crystal & symmetry & case & functional & remark & result & experiment \\
\hline
rhombohedral Ag$_3$AuTeSe & #146 & - & DFT-HSE06 & - & calculated energy band gap 1.0 eV & - \\
ZnCrO4 & P2/c & - & DFT-PBEsol & - & mean atomic volume 10 Å^3/atom & - \\
ZrTaFeAl3 & R3m & - & PET-OMat-S (machine-learned potential) & - & formation enthalpy -0.4 eV atom⁻¹ & - \\
cubic Cs$_2$KIrBr$_6$ & #225 & - & MS-PBEl & - & directional harmonic mean hole mass ⟨1/m$_h$*⟩⁻¹ 3.367 m0 & - \\
triclinic MgBiSbF$_{12}$ & #1 & (001) biaxial strain, ε$_∥$ = +3%, ε$_⊥$ = 0 & PET-OMat-S+D3(BJ) (machine-learned potential) & without LO-TO splitting & ω$_{max}$(Γ) 667 1/cm & - \\
orthorhombic Li$_2$GeSe$_3$ & #44 & - & DFT (LDA) & - & lowest optical phonon frequency at Γ (imaginary shown as negative) 35.60 1/cm & - \\
orthorhombic copper germanium selenide & - & - & optB88-vdW & - & DOS within ~0.2 eV of E$_F$ 0.151 states/eV per atom & - \\
NaLiBe2Sb2 & C2/m & - & DFT-PBEsol & doubtful & low-frequency dielectric constant 16 & - \\
rhombohedral LaAlCO & #166 & - & DFT (LDA) & doubtful: it includes the strain energy of another functional's geometry & formation enthalpy -1.6 eV atom⁻¹ & - \\
hexagonal Zr$_3$Cu$_2$NiGa$_3$ & #189 & - & DFT-r2SCAN & - & DOS within ~0.2 eV of E$_F$ 0.433 states/eV per atom & - \\
FePd & I41/amd & +0.5% biaxial strain in the (001) plane & DFT-HSE06 & - & net magnetization 1.8 Bohr magnetons per atom & unstrained Fe0.5Pd0.5 (alloy, Fm-3m): saturation moment per atom 1.604 μB \\
chalcopyrite MgGeSb$_2$ & - & pressurized to 1.5 GPa & DFT-HSE06 & - & mean atomic volume 30 Å^3/atom & - \\
cubic NiCuTe & #216 & pressurized to 20 GPa & DFT-r2SCAN & - & length of lattice vector a 5.583 Å; density ρ 9.538 g cm⁻³; average nearest-neighbor distance ⟨d$_{NN}$⟩ 2.417 Å; minimum first-shell coordination distance d$_{min}$ of Te 2.417 Å; maximum first-shell Te–neighbour separation r$_{max}$ 2.417 Å; ΔV/V$_0$ -11.99 % & - \\
trigonal AlLaNi$_2$As$_2$ & #164 & - & HISS & - & DOS within ~0.2 eV of E$_F$ 0.065 states/eV per atom & - \\
Hf2TiTaN & P4/mmm & - & SevenNet-0 (machine-learned potential) & without LO-TO splitting & ω$_{max}$(Γ) 390 1/cm & - \\
rhombohedral In$_2$Al$_5$Sb$_4$As$_3$ & #160 & - & DFT-PBEsol & - & formation enthalpy -0.2 eV atom⁻¹ & - \\
rhombohedral La$_2$NiGa & #160 & - & r2SCAN+SOC & - & DOS within ~0.2 eV of E$_F$ 0.989 states/eV per atom; mean magnitude of the group velocity on the Fermi surface 2.416 10⁵ m/s & - \\
CdPb3Te4 & Pmm2 & - & PET-OMat-S (machine-learned potential) & without LO-TO splitting & ω$_{max}$(Γ) 113 1/cm & - \\
cubic W$_3$Ga & #223 & - & TM & - & mean atomic volume 15 Å^3/atom & - \\
tetragonal CsO$_4$Br & #141 & - & DFT-PBEsol & - & formation enthalpy -0.5 eV atom⁻¹ & - \\
triclinic Ti$_2$SnS$_5$Te & #1 & - & rVV10 & - & bulk modulus B 34 GPa & - \\
rhombohedral LiMgSeI & #160 & - & PBEsol+D3 & - & mean atomic volume 27 Å^3/atom & - \\
cubic BaSrNb$_2$O$_6$ & #225 & pressurized to 10 GPa & DFT-r2SCAN & - & length of lattice vector a 8.010 Å; density ρ 6.551 g cm⁻³; average nearest-neighbor distance ⟨d$_{NN}$⟩ 2.168 Å; minimum first-shell coordination distance d$_{min}$ of Ba 2.832 Å; maximum first-shell Ba–neighbour separation r$_{max}$ 2.832 Å; ΔV/V$_0$ -4.688 % & - \\
CdZnSe2 & R3m & +2% biaxial strain in the (0001) plane, other dimensions held & DD-RSH-CAM & - & calculated energy band gap 1.9 eV & unstrained CdZnSe2 (alloy, F-43m): band gap 2.1 eV (experimental value quoted from Adachi's 2009 compilation) \\
hexagonal Ti$_4$Cd$_3$ & #191 & - & DFT-r2SCAN & doubtful & formation enthalpy 0.1 eV atom⁻¹ & - \\
hexagonal Ti$_4$AlGeN$_2$ & #187 & - & DFT-HSE06 & - & calculated energy band gap 0.0 eV & - \\
hexagonal NaAlAsH & #186 & - & G0W0+BSE & - & refractive index n at 589 nm with electron-hole interaction 2.804 & - \\
IrAgCu2 & Pmm2 & - & DFT-PBEsol & without LO-TO splitting & ω$_{max}$(Γ) 235 1/cm & - \\
orthorhombic V$_2$MoAl & #40 & - & PET-MAD-S 1.6 (machine-learned potential) & - & bulk modulus B 166 GPa & - \\
tetragonal YTeCl & #129 & - & DFT (LDA) & - & directional harmonic mean hole mass ⟨1/m$_h$*⟩⁻¹ 0.336 m0 & - \\
orthorhombic Cu$_3$Al$_5$ & #35 & - & DFT-r2SCAN & - & calculated energy band gap 0.0 eV & - \\
cubic ScZrRh$_2$ & #225 & - & SevenNet-l3i5 (machine-learned potential) & - & bulk modulus B 155 GPa & - \\